Computed values

formula  symmetry  method  result  measured
tetragonal Ti2MoTc3  P4/mmm  r2SCAN  mean Ti Bader volume 9.5 Å³; mean Mo Bader volume 14.1 Å³; mean Tc Bader volume 18.7 Å³  -
triclinic CuZr5S10  P1  r2SCAN  n(Cu 3d) per atom summed over filled states 9.6; normalized first moment of the occupied Cu 3d projected density of states about E_F -3.27 eV; n(Zr 4d) per atom summed over filled states 2.7; n(S 3p) per atom summed over filled states 4.6; normalized first moment of the occupied S 3p projected density of states about E_F -3.97 eV  -
monoclinic BaMn(SO4)2  C2/m  r2SCAN+U  n(Ba 5p) per atom summed over filled states 6.0; VBM-referenced center of mass of the occupied Ba 5p partial DOS -11.55 eV; n(Mn 3d) per atom summed over filled states 5.1; VBM-referenced center of mass of the occupied Mn 3d partial DOS -1.80 eV; n(S 3p) per atom summed over filled states 1.2; VBM-referenced center of mass of the occupied S 3p partial DOS -7.17 eV  -
VCr2Pt9  P4/mmm  r2SCAN  volume dependence of the magnetic moment, ∂ln m/∂ln V 1.10; hydrostatic bulk modulus 244 GPa  -
tetragonal Ni2ZnGa  P4/mmm  r2SCAN  mean Ni Bader volume 12.0 Å³; mean Zn Bader volume 11.0 Å³; mean Ga Bader volume 12.0 Å³  -
orthorhombic FeRuP  Pnma  r2SCAN  plasma energy 1.59 eV; root mean square (RMS) electron velocity on the Fermi surface 1.52 ×10⁵ m/s; resistivity–mean free path product (ρλ) 32.0 ×10⁻¹⁶ Ω m²; minimum plasma frequency 1.48 eV; maximum Drude plasma frequency 1.67 eV; resistivity × MFP along the best axis 29.7 ×10⁻¹⁶ Ω m²  -
triclinic Sr3Ca5Mn5Ti3O24  P1  r2SCAN+U  mean Sr Bader volume 14.5 Å³; mean Ca Bader volume 11.2 Å³; mean Mn Bader volume 6.6 Å³; mean Ti Bader volume 6.6 Å³; mean O Bader volume 11.8 Å³  -
monoclinic La2IrZn  P21/m  r2SCAN  principal component of the electric field gradient at the zinc site 6.14 ×10²¹ V/m²; electric field gradient asymmetry η at the zinc nucleus 0.02; unsigned quadrupole coupling constant (QCC) of Zn 18.1 MHz; position of the highest-frequency peak in the zinc NQR spectrum 5.43 MHz  -
tetragonal Mg4SnSb  P4/mmm  r2SCAN  G 5.1 GPa; tensile modulus 14.6 GPa; Poisson ratio 0.44; density 3.57 g/cc; hydrostatic bulk modulus 41.2 GPa; universal anisotropy index (5G_V/G_R + K_V/K_R − 6) 2.9  -
monoclinic C10H6N4O4  P21/c  r2SCAN+rVV10  enthalpy of formation -0.03 eV per atom  -
tetragonal YCo4Ge6  I-42m  r2SCAN  elastic tensor component C11 268 GPa; elastic tensor component C12 67.0 GPa; elastic tensor component C13 84.0 GPa; elastic tensor component C33 291 GPa; elastic tensor component C44 81.8 GPa; elastic tensor component C66 24.0 GPa  -
Ruddlesden-Popper Sr4Fe3O10  -  r2SCAN+U  mean Sr Bader volume 15.5 Å³; mean Fe Bader volume 6.7 Å³; mean O Bader volume 12.4 Å³  -
rhombohedral ScIn2CrO6  R3  r2SCAN+U  average electron effective mass 0.41 m_e  -
monoclinic CuSeO4  P21/m  r2SCAN  maximum spin moment within an atomic sphere 0.69 μB; energy of the most stable non-altermagnetic spin configuration with respect to the most stable altermagnetic one -1.0 meV per magnetic atom  CuSeO4 (Pnma): ordered moment = 0.9 μB (for Cu, give or take 0.1, at 7.2 K, by neutron diffraction, on a powder)
BaLaAuSi3  Fmmm  r2SCAN  ε_2^inter(3 eV) 15; ε_2^inter(5 eV) 8.5  -
tetragonal Fe2Ni9Ir  P4/mmm  r2SCAN  G 98.8 GPa; tensile modulus 258 GPa; Poisson ratio 0.31; density 10.3 g/cc; hydrostatic bulk modulus 221 GPa; universal anisotropy index (5G_V/G_R + K_V/K_R − 6) 0.76  -